formula; symmetry; system; experimental value; functional; remark; result
ordered Y3Sc0.5Ga0.5N4; R-3m, #166; -; -; r2SCAN meta-GGA; -; "computed largest eigenvalue gap in the neighborhood of the Fermi level 0.707 eV; computed E_LUMO − E_HOMO 0.707 eV"
ordered AgInS0.5Se1.5; C2, #5; point defect Zn_In, sublattice concentration 1/8; -; HSE06 hybrid DFT; -; "computed largest eigenvalue gap in the neighborhood of the Fermi level 1.104 eV; computed E_LUMO − E_HOMO 0.000 eV"
rubidium bismuth fluoride (Rb3BiF6); R3, #146; point defect Vac_Rb× (site 3 of 3), periodic cell with 30 atoms; -; HSE06 hybrid DFT; -; "computed largest eigenvalue gap in the neighborhood of the Fermi level 4.516 eV; computed E_LUMO − E_HOMO 1.569 eV; cell spin magnetic moment 1 Bohr magnetons; maximum site-projected spin moment 0.193 Bohr magnetons"
VP2O7; C2/c; Ta substituting for V, 1 in 4; -; HSE06 hybrid DFT; doubtful; computed largest eigenvalue gap in the neighborhood of the Fermi level 1.824 eV
Mg2PN3; Cmc21; -; band gap 5.3 eV (powder, N K-edge X-ray emission and absorption spectroscopy); BEEF-vdW; -; "computed largest eigenvalue gap in the neighborhood of the Fermi level 3.884 eV; computed E_LUMO − E_HOMO 3.884 eV"
cubic MgO2; -; point defect Pb_Mg, sublattice concentration 1/16; MgO2 (Pa-3): optical gap 4.41 eV (nanostructure, UV-Vis absorption); revTPSS; -; "computed largest eigenvalue gap in the neighborhood of the Fermi level 2.744 eV; computed E_LUMO − E_HOMO 2.744 eV"
BiSb5Se2Te7; P3m1, #156; -; -; HISS; -; "computed largest eigenvalue gap in the neighborhood of the Fermi level 0.588 eV; computed E_LUMO − E_HOMO 0.588 eV"
TiMoSTe3; P3m1, #156; -; -; r2SCAN50; -; "computed largest eigenvalue gap in the neighborhood of the Fermi level 2.148 eV; computed E_LUMO − E_HOMO 2.148 eV"
ordered Mg0.5Cd0.5Se0.25Te0.75; R3m, #160; point defect Hg_Cd (next to 4 Te), sublattice concentration 1/8; -; WC; -; "computed largest eigenvalue gap in the neighborhood of the Fermi level 0.640 eV; computed E_LUMO − E_HOMO 0.640 eV"
indium gallium telluride (InGaTe3); P1, #1; point defect Vac_Te× (next to 2 Ga and 1 In), periodic cell with 30 atoms; -; r2SCAN+D4; -; "computed largest eigenvalue gap in the neighborhood of the Fermi level 0.738 eV; computed E_LUMO − E_HOMO 0.738 eV"
alpha-Cs2CdI4; -; point defect Vac_I× (3-fold site), periodic cell with 28 atoms; -; DD-r2SCANH; doubtful; computed largest eigenvalue gap in the neighborhood of the Fermi level 2.704 eV
RbNaTeBr6; P312, #149; point defect Rb_i×, periodic cell with 27 atoms; -; LAK; -; "computed largest eigenvalue gap in the neighborhood of the Fermi level 2.249 eV; computed E_LUMO − E_HOMO 0.000 eV"
ordered Ga0.2Al0.8P0.4Sb0.6; Imm2, #44; -; -; HSEsol; -; "computed largest eigenvalue gap in the neighborhood of the Fermi level 1.316 eV; computed E_LUMO − E_HOMO 1.316 eV"
zirconium tin oxide (ZrSn2O6); P-31m, #162; -; -; EV93; -; "computed largest eigenvalue gap in the neighborhood of the Fermi level 3.748 eV; computed E_LUMO − E_HOMO 3.748 eV"
LiCuGa2Se4; I-42m; -; -; HSE06 hybrid DFT; -; "computed largest eigenvalue gap in the neighborhood of the Fermi level 1.599 eV; computed E_LUMO − E_HOMO 1.599 eV"
chalcopyrite ZnSiAs2; I-42d, #122; point defect Cd_Zn, sublattice concentration 1/8; undoped ZnSiAs2 (I-42d): band gap 1.74 eV (experimental pseudodirect gap quoted from Landolt-Börnstein); HSE06 hybrid DFT; -; "computed largest eigenvalue gap in the neighborhood of the Fermi level 1.773 eV; computed E_LUMO − E_HOMO 1.773 eV"
Tl2Se2O5; P1, #1; point defect Vac_O× (site 2 of 5), periodic cell with 27 atoms; -; r2SCAN meta-GGA; -; "computed largest eigenvalue gap in the neighborhood of the Fermi level 2.244 eV; computed E_LUMO − E_HOMO 2.244 eV"
cadmium mercury sulfide (CdHg2S3); I-4m2, #119; point defect S_i×, periodic cell with 30 atoms; -; HSE06 hybrid DFT; -; "computed largest eigenvalue gap in the neighborhood of the Fermi level 0.865 eV; computed E_LUMO − E_HOMO 0.865 eV"
Sr4As2Te; Fd-3m, #227; -; -; HSE06 hybrid DFT; -; "computed largest eigenvalue gap in the neighborhood of the Fermi level 1.867 eV; computed E_LUMO − E_HOMO 1.867 eV"
ordered InTe0.5Se0.5; P3m1, #156; point defect Vac_Se× (site 2 of 2), periodic cell with 32 atoms; -; PBEsol0; -; "computed largest eigenvalue gap in the neighborhood of the Fermi level 1.139 eV; computed E_LUMO − E_HOMO 1.139 eV"
SiS2; P21/c; In substituting for Si, 6.25% In; -; HSE06+D3(BJ); -; "computed largest eigenvalue gap in the neighborhood of the Fermi level 3.133 eV; computed E_LUMO − E_HOMO 0.648 eV; cell spin magnetic moment 1 Bohr magnetons; maximum site-projected spin moment 0.470 Bohr magnetons"
InVO4; Cmcm; Na substituting for In, 1 in 6; -; HSE06 hybrid DFT; -; "computed largest eigenvalue gap in the neighborhood of the Fermi level 2.426 eV; computed E_LUMO − E_HOMO 2.073 eV; cell spin magnetic moment 2 Bohr magnetons; maximum site-projected spin moment 0.520 Bohr magnetons"
K3HWOS4; Pmn21; I substituting for S (site 2 of 3), 1 in 16; -; MS-B86bl; -; "computed largest eigenvalue gap in the neighborhood of the Fermi level 2.167 eV; computed E_LUMO − E_HOMO 0.586 eV"
ordered Mg0.125Zn0.875S0.625Se0.375; P3m1, #156; point defect As_S (site 5 of 5), sublattice concentration 1/15; -; HSE06 hybrid DFT; doubtful: the run may have ended in a false, metastable or unconverged electronic or spin state; computed largest eigenvalue gap in the neighborhood of the Fermi level 2.435 eV